Simulation summary

orthorhombic B4 U1 W1 (space group Cmmm) by OFR2 → DOS within ~0.4 eV of EF 0.683 states/eV per atom, spin polarization ratio near the Fermi energy 20.61 %, maximum local spin moment 1.034 μB
ZnHg3TeSe3 (space group Cm) by PET-OMat-S+D3(BJ) (machine-learned potential) → bulk modulus K 46 GPa
rhombohedral Ag1 Ni2 Sn4 (space group R-3m) by r²SCAN → theoretical density 8.359 g/cm^3, average distance from each atom to its closest neighbor 2.637 angstrom, a-axis lattice constant 4.243 angstrom, average Ag-site bond length (8 nearest neighbors) 2.850 angstrom
triclinic S3 Sr2 (space group P-1) by RPA@r2SCAN → formation enthalpy -1.9 eV atom⁻¹
tetragonal Hf3 Ir2 Nb3 Ru4 (space group P4/mmm), in the Hf₃Zr₃Ru₄Ir₂ lattice by HSE06 → DOS within ~0.4 eV of EF 0.833 states/eV per atom
triclinic C₉H₆AuClN₃PS₃ (space group P-1) by HSE06+D3 → volume per atom 15 Å³/atom; vs measured: volume 14.03 Å³/atom (100 K, diffraction)
rhombohedral Ce1 F1 N1 (space group R-3m), +3.6% shear deformation between [1-100] and [0001] by r²SCAN → energy difference ΔE with respect to the unstrained lattice 4.130 meV per atom, tangential stress 2.545 GPa
rhombohedral Ag3 Br8 Cu1 (space group R-3m), at p = 2 GPa by r²SCAN → DOS within ~0.4 eV of EF 0.807 states/eV per atom
B4NPAs2 (space group P-4m2) by MACE-MPA-0 (machine-learned potential) (remark: doubtful: it relaxed to a cell whose proportions differ from the given one's by over 8%; without LO-TO splitting) → ω_max(Γ) 771 cm-1
orthorhombic Cd3 S3 Se2 Sn2 (space group Imm2) by HSE06 → theoretical density 4.549 g/cm^3, average distance from each atom to its closest neighbor 2.648 angstrom, a-axis lattice constant 4.325 angstrom, lattice parameter b 4.399 angstrom, lattice constant c 31.80 angstrom, average Sn-site bond length (4 nearest neighbors) 2.821 angstrom
CaPdPO6 (space group P312), -2.4% biaxial strain in the (0001) plane by r2SCAN+rVV10 (remark: doubtful: the average over energy may be far from the value at the Fermi level itself, and can even change the other way) → DOS within ~0.2 eV of EF 0.646 states/eV per atom
trigonal F2 O6 P2 Si1 (space group P-3), +1.5% (0001) biaxial strain, out-of-plane dimension fixed by PBE0 → calculated band gap 9.2 eV
trigonal Pt1 Sc3 Zn2 (space group P-3m1) by MS-B86bl → formation enthalpy -0.7 eV atom⁻¹
tetragonal P4 S1 Sc5 (space group I4/mmm), at p = 3 GPa by HSE06 → DOS within ~0.2 eV of EF 0.150 states/eV per atom
rhombohedral Ni3 Pd1 Sc4 (space group R-3m), -2% (0001) biaxial strain by r²SCAN → a-axis lattice constant 4.422 angstrom, lattice constant c 22.56 angstrom, theoretical density 6.027 g/cm^3, average distance from each atom to its closest neighbor 2.706 angstrom, minimum first-shell distance around Ni 2.700 angstrom, maximum first-shell bond length around nickel 3.180 angstrom
orthorhombic Nb2 Se8 Ta1 W1 (space group Imm2) by rev-vdW-DF2 → DOS within ~0.4 eV of EF 0.617 states/eV per atom